At the PBE0 level, SnPt3S8 (C2/m) (+1.2% biaxial strain in the (100) plane) shows a calculated band gap of 1.95 eV.
At the r2SCAN+D3(BJ) level, GeNb2Se2 (R-3m) (under uniaxial strain of -3.6% in the [1-100] direction, other dimensions fixed) shows a mean distance to the nearest neighbour of 2.561 Å, a shortest distance from Se to its first shell of neighbours of 2.615 Å and a longest distance from Se to its first shell of neighbours of 2.625 Å.
According to DFT (r2SCAN), Mn2Sn2Y (I4/mmm) (remark: not the ground state; doubtful) has a formation energy of -0.36 eV/atom.
According to PET-MAD-S 1.6 (machine-learned potential), ReS2Te2W (P-3m1) (remark: doubtful: it includes the strain energy of another functional's geometry) has a formation energy of -0.29 eV/atom.
At the HSE06+D3(BJ) level, C34H20F4O2 (P-1) shows a calculated band gap of 1.73 eV.
According to N12, C6H7N3O3 (P21/c) ((001)-plane biaxial strain: +0.8%) has a calculated band gap of 3.17 eV.
According to MS-PBEl, PdSb2U (P4/nmm) (remark: doubtful: the cells may be in different spin or electronic states, so their differences needn't come from the stated change) has a density of states within about 0.4 eV of the Fermi level of 1.675 states/eV per atom and a largest spin moment on one atom of 1.927 μB.
According to MACE-MPA-0 (machine-learned potential), Bi4La3Li3 (I-43d) has a longitudinal speed of sound in a polycrystal of 3.199 km/s, a transverse speed of sound in a polycrystal of 1.944 km/s and an elastic Debye temperature of 213.2 K.
According to hybrid DFT (HSE06), H6Li2Pt (Fm-3m) (uniaxially strained by -2% along [110]) has a density of 4.891 g/cm³, a mean distance to the nearest neighbour of 1.780 Å, a shortest distance from H to its first shell of neighbours of 1.628 Å, a longest distance from H to its first shell of neighbours of 1.629 Å and a mean transverse strain of 0.373 %.
At the DFT (PBEsol) level, CaSnCd2O4 (Aem2) (remark: doubtful) shows an energy relative to the Pmm2 order of -44.66 meV/atom.
According to hybrid DFT (HSE06), ordered Rb0.5Li0.5HBrCl (C2) (44% unlike-species pairs, C2 ordering) has a calculated band gap of 5.43 eV.
According to PBEsol+D3(BJ), C4LaSi4 (P-6m2) has a density of states within about 0.2 eV of the Fermi level of 0.365 states/eV per atom.
According to DFT (PBEsol), Au3B2Yb (P6/mmm) has an elastic constant C44 of 64.67 GPa, a Poisson's ratio (Hill average) of 0.352, a longitudinal speed of sound in a polycrystal of 3.896 km/s, a transverse speed of sound in a polycrystal of 1.862 km/s and an elastic Debye temperature of 252.9 K.
According to DFT (PBEsol), Pd2Zn3 (P-3m1) (+1% biaxial strain in the (0001) plane) has a density of states within about 0.2 eV of the Fermi level of 0.369 states/eV per atom, an energy relative to the unstrained cell of 1.498 meV/atom and a mean in-plane stress, positive in tension of 2.009 GPa.
At the vdW-DF2 level, chalcopyrite GeP2Zn shows a hole mass (harmonic mean over directions) of 0.090 m_e. Experiment gives it a hole mass of 0.5 m_e (chalcopyrite).
According to HSE06+D3, TeBiCl (P3m1) has a calculated band gap of 1.95 eV. When TeBiCl (polar hexagonal layered, P63mc) is measured, the band gap is 0.7 eV (optical spectroscopy).